DFT results

According to PET-MAD-S 1.6 (machine-learned potential), ordered Sn0.1Ge0.1Si0.8 [#44] (+1% [001] uniaxial strain) has a V/N of 21.8 Å³ per atom.

In the lab, C (R-3m) shows a volume of 8.74 Å³/atom (diffraction). According to optB88-vdW, rhombohedral graphite (C) [R-3m] has a V/N of 8.7 Å³ per atom.

At the r2SCAN meta-GGA level, Ni5VAs [#123] shows a V/N of 12.0 Å³ per atom.

According to r2SCAN-L, LiPbSeF [#129] has a V/N of 19.1 Å³ per atom.

According to r2SCAN meta-GGA, TaGaO4 [#65] has a V/N of 10.9 Å³ per atom.

According to DFT (PBEsol), Co5Ta3 [#65] (-3.6% [010] uniaxial strain) has a V/N of 12.6 Å³ per atom.

According to r2SCAN+D3(BJ)+SOC, GaAl4Zn3 [#166] has a V/N of 15.2 Å³ per atom.

According to r2SCAN meta-GGA, PtPd3CoCu5 [#25] has a V/N of 13.0 Å³ per atom.

At the DFT (PBEsol) level, NbNa3Se2Te2 [#42] shows a V/N of 28.0 Å³ per atom.

At the r2SCAN meta-GGA level, Nb2W3 [R-3m] shows a V/N of 16.6 Å³ per atom.

At the DFT (PBEsol) level, CuPtRhTi [#47] shows a V/N of 13.6 Å³ per atom.

According to AM05, Au2SnSb [P-6m2] has a V/N of 22.8 Å³ per atom.

According to HSE12s, IrCo2PdGa4 [R-3m] (remark: doubtful) has a V/N of 13.8 Å³ per atom.

According to r2SCAN+rVV10, Mo2TaZrS8 [#25] (+2% biaxial strain parallel to (010)) has a V/N of 20.1 Å³ per atom.

According to PET-OMat-S (machine-learned potential), ordered Hg0.4Cd0.6Se0.6Te0.4 [#160] has a V/N of 32.7 Å³ per atom.

At the r2SCAN meta-GGA level, ordered Cd0.8Hg0.2S0.8Te0.2 [#8] (-0.8% biaxial strain parallel to (001)) shows a V/N of 27.1 Å³ per atom.

At the DFT-LDA level, Mg2Si3 [#58] shows a V/N of 18.5 Å³ per atom.

At the DFT (PBEsol) level, NiRuTiSi3 [#160] shows a V/N of 14.5 Å³ per atom.

According to r2SCAN meta-GGA, MoHf3C2N2 [#166] has a V/N of 11.4 Å³ per atom.

Measurements on SiC (R3m) find a volume of 10.35 Å³/atom (diffraction). According to GFN1-xTB (tight binding), SiC [#115] has a V/N of 11.3 Å³ per atom.

At the TPSS level, IrRh2Pt12 [I4/m] shows a V/N of 15.1 Å³ per atom.

According to HSEsol, ordered Ta0.4Nb0.6 [#139] has a V/N of 17.5 Å³ per atom.

At the DFT (PBEsol) level, Al5PdMn4 [#123] shows a V/N of 13.0 Å³ per atom.

At the r2SCAN+D3(BJ) level, Ga2InTeSe2 [#156] (+2% biaxial strain parallel to (0001)) shows a V/N of 28.8 Å³ per atom.

According to DFT (PBEsol), Co4Ir2V3Ta [#26] has a V/N of 12.3 Å³ per atom.

According to DFT (PBEsol), WNbTaHfC4 [#8] (-0.5% [001] uniaxial strain) has a V/N of 11.0 Å³ per atom.

According to r2SCAN meta-GGA, Pd8Pt [#139] has a V/N of 15.0 Å³ per atom.

At the rev-vdW-DF2 level, ordered Sn1.5Si0.5C3 [#160] shows a V/N of 13.3 Å³ per atom.

According to r2SCAN meta-GGA, ordered Mo3Sn0.5Ge0.5 [#123] has a V/N of 15.9 Å³ per atom.

According to MACE-MPA-0 (machine-learned potential), NiVPt2Ge2 [#115] has a V/N of 14.6 Å³ per atom.

At the DFT-LDA level, In2SeS [P-6m2] (+1% biaxial strain in the (0001) plane) shows a V/N of 26.6 Å³ per atom.

According to r2SCAN meta-GGA, RuZr5N5 [C2/m] (+3% uniaxial strain along [100]) has a V/N of 12.9 Å³ per atom.